First-principles data

Compound  Symmetry  Case  observed  Theory  Result
trigonal ReVCl6  P-31c  -  -  r2SCAN+U+rVV10  calculated least direct gap 1.29 eV
orthorhombic WVCr2O8  Imm2  -  -  r2SCAN+U fit to orders, Monte Carlo  Curie temperature by the fit to orders 133 K
tetragonal EuSrCl2F2  P4/nmm  -  -  r2SCAN  density 4.92 g/cm³; energy above competing phases 0 meV/atom; cohesive energy 4.94 eV/atom
monoclinic BaAlF5 (barium aluminum pentafluoride)  C2/c  -  BaAlF5 (P212121): volume 13.55 Å³/atom (diffraction)  r2SCAN  volume 14 Å³/atom
gamma-calcium orthosilicate  Pnma  -  formation enthalpy -554 kcal/mol (Ca-olivine)  r2SCAN  energy of formation -3.3 eV/atom
monoclinic MnSr4O5  P21/m  -  -  r2SCAN+U  largest atomic moment 4.28 μB; magnetisation 0.00 T; lead of parallel spins over the best other order -5 meV per magnetic atom
Na2CoSiO4  Pc  double counting: following, kelvin: 600  -  PBEsol+DMFT at 600 K  magnetic ions' share of the states at the poorer edge of the gap by DMFT, taken as 0 if there is no gap or a wide band sets it 0.0 %; mean lasting moment of the Co atoms by DMFT 2.9 μB
cubic GaCoRh2  Fm-3m  -  -  r2SCAN  volume 13 Å³/atom
monoclinic Si5As3H  C2/m  gap: G0W0, wavelength: 589, thickness: 500  -  r2SCAN+rVV10 with independent particles and G0W0's gap  spread of the onset of absorption between polarisations 0.65 eV; absorption coefficient at 589 nm 0.48 per μm; limiting solar efficiency of a film 500 nm thick 14.5 %; electronic permittivity by independent particles 8.84
Ca2FeTcO6  P21/c  -  -  r2SCAN  volume 11 Å³/atom
ilmenite-type MgNaCl3  -  -  -  r2SCAN  electronic permittivity by r2SCAN 2.61
rhombohedral Sc2W3O12 (scandium tungstate)  R32  -  -  r2SCAN  net moment 0.0 μB/atom
tetragonal VTiN2  P4/mmm  -  -  r2SCAN  largest atomic moment 1.44 μB; magnetisation 0.00 T; size of the spin polarisation at Fermi level 0.0 %; lead of parallel spins over the best other order -194.8 meV per magnetic atom
orthorhombic U2CSe2  Pnma  -  -  r2SCAN+rVV10  calculated band gap 0.0 eV
trigonal In2Ag5O6  P-31m  -  -  r2SCAN  energy of formation -0.8 eV/atom
rhombohedral Be2BO3Cl  R-3c  -  -  r2SCAN  net moment 0.0 μB/atom
KV3O5  P1  -  -  r2SCAN+U  largest atomic moment 1.52 μB; magnetisation 0.00 T; lead of parallel spins over the best other order -51 meV per magnetic atom
RbKFe4O7  P63mc  -  -  r2SCAN  largest atomic moment 3.50 μB; magnetisation 0.00 T; lead of parallel spins over the best other order -395 meV per magnetic atom
orthorhombic CaSO4 (anhydrous calcium sulfate)  Cmcm  -  density 2.98 g/cm³ (anhydrite, from specific gravity), cohesive energy 2887.8 kJ/mol, or 4.9883 eV per atom (298.15 K, enthalpy of atomisation at 298 K)  PBE  density 2.84 g/cm³; energy above competing phases -209 meV/atom; cohesive energy 5.09 eV/atom
tetragonal SnMn4Te2  P4/nmm  -  -  r2SCAN+rVV10  largest atomic moment 4.22 μB; magnetisation 0.00 T; lead of parallel spins over the best other order -275 meV per magnetic atom
rhombohedral YNaTe2  R-3m  -  -  PBE  density 4.74 g/cm³; energy above competing phases -85 meV/atom; cohesive energy 3.87 eV/atom
AgCrF4  P21/c  -  -  r2SCAN+U  volume 13 Å³/atom
Ag2Se  P4212  -  Ag2Se (P212121): cohesive energy 2.91 eV per atom (heats of formation); Ag2Se (orthorhombic, P212121): density 8.2 g/cm³  r2SCAN  density 6.97 g/cm³; energy above competing phases 11 meV/atom; cohesive energy 2.88 eV/atom
orthorhombic WTaNaO6  Ima2  -  -  r2SCAN  net moment 0.0 μB/atom